Computed values

orthorhombic Cu2GeSe3 (space group Imm2) by MACE-MPA-0 (machine-learned potential) => volume per atom 22.2 Å³ per atom; vs measured: Cu2GeSe3 (Cc): volume 21.48 Å³/atom (293 K, diffraction)
(0 0 1) scheelite ScVO₄ surface, 10.6 Å film by DFT-HSE06 => E_surf 0.52 J/m^2
SrNiPb₃ (space group I4mm) by DFT-PBEsol => formation enthalpy -0.26 eV atom⁻¹
Cd₃HgSe₂Te₂ (space group Pm), Sb_Se (next to 3 Cd and 1 Hg), 1 in 8 by DFT-HSE06 (remark: doubtful: the moment doesn't fit the electron count, so bands are partly filled on this k-mesh) => computed largest eigenvalue gap in the neighborhood of the Fermi level 0.306 eV, computed HOMO-LUMO gap 0.000 eV, total spin magnetic moment of the cell 0.500 μ_B, maximum local spin moment 0.134 μ_B